formula & symmetry & system & method & result & observed \\
\hline
mercury telluride Hg2Te & P21 & - & r2SCAN+rVV10 & magnetic moment per atom 0.00 Bohr magnetons per atom & - \\
FeGeO3(OH) & Cc & - & r²SCAN & crystal density 5.25 g/cc; energy relative to competing phases 59 meV atom⁻¹; cohesive energy per atom 4.72 eV atom⁻¹ & - \\
barium niobium oxide Ba2Nb2O5 & I4/mmm & - & r²SCAN & enthalpy of formation -2.87 eV atom⁻¹ & - \\
iron molybdenum fluoride FeMoF6 & P2/c & - & HSE & calculated energy band gap 1.32 eV & - \\
copper aluminum telluride CuAlTe4 & P21/c & spin polarization neglected & r2SCAN+rVV10 & atomic volume 30.1 A^3/atom & - \\
barium platinum zinc phosphide BaPt3Zn2P2 & P-3m1 & - & r²SCAN & atomic volume 20.9 A^3/atom & - \\
Ba2CaY2C3 & P-1 & - & r²SCAN & crystal density 3.60 g/cc; energy relative to competing phases 73 meV atom⁻¹; cohesive energy per atom 4.88 eV atom⁻¹; DOS at EF 0.46 per eV per atom & - \\
Y2MoO7 & Immm & - & r2SCAN+rVV10 & atomic volume 12.6 A^3/atom & - \\
α-Ti3O5 & - & - & HSE & calculated minimum vertical gap between the valence and conduction bands 1.53 eV; crystal density 4.02 g/cc; energy relative to competing phases 16 meV atom⁻¹ & Ti3O5 (C2/m): band gap = 0.3 eV (single crystal, 295 K, onset of optical conductivity from polarized reflectivity), density = 4.24 g/cm³ (298 K) \\
iron molybdenum oxide Fe2MoO5 & P21/m & - & r2SCAN+U & bulk modulus B 94 GPa & - \\
aluminum tantalum tungsten oxide AlTaWO7 & Cc & - & r2SCAN+rVV10 & atomic volume 10.6 A^3/atom & - \\
SrCu2RhN3 & Pmm2 & - & r²SCAN & magnetic moment per atom 0.01 Bohr magnetons per atom & - \\